* Li3Nb4Ru3RhGe4 in P-43m: HSE06 calculated energy gap 0.9 eV
* Rb2In2TeS3 in C2/c: r2SCAN+rVV10 calculated energy gap 2.3 eV
* cubic Ba2Si3O12Te2 in P213: HSE06 calculated energy gap 5.3 eV
* trigonal Si3H4 in P3: HSE06 calculated energy gap 2.7 eV
* tetragonal B2SbP in I-42d: G0W0 with spin-orbit coupling calculated energy gap 1.6 eV
* B3 aluminium phosphide: DD-RSH-CAM calculated energy gap 2.5 eV [observed: band gap = 2.45 eV (zincblende, 298 K, indirect)]
* AgHg2AlTe4 in I-42m: r2SCAN+rVV10 calculated energy gap 0.5 eV
* monoclinic Co2CrMgP2 in P21/m: r2SCAN calculated energy gap 0.0 eV
* orthorhombic VCuLi2S4 in P222: r2SCAN calculated energy gap 1.2 eV
* tetragonal Zn2BeNb5 in I4/mcm: r2SCAN calculated energy gap 0.0 eV
* tetragonal Be13Zn3Cd4Te20 in P-4m2: HSE06 calculated energy gap 2.0 eV
* orthorhombic LaGaO3 in Pnma: HSE06 calculated energy gap 5.5 eV [observed: band gap = 4.4 eV]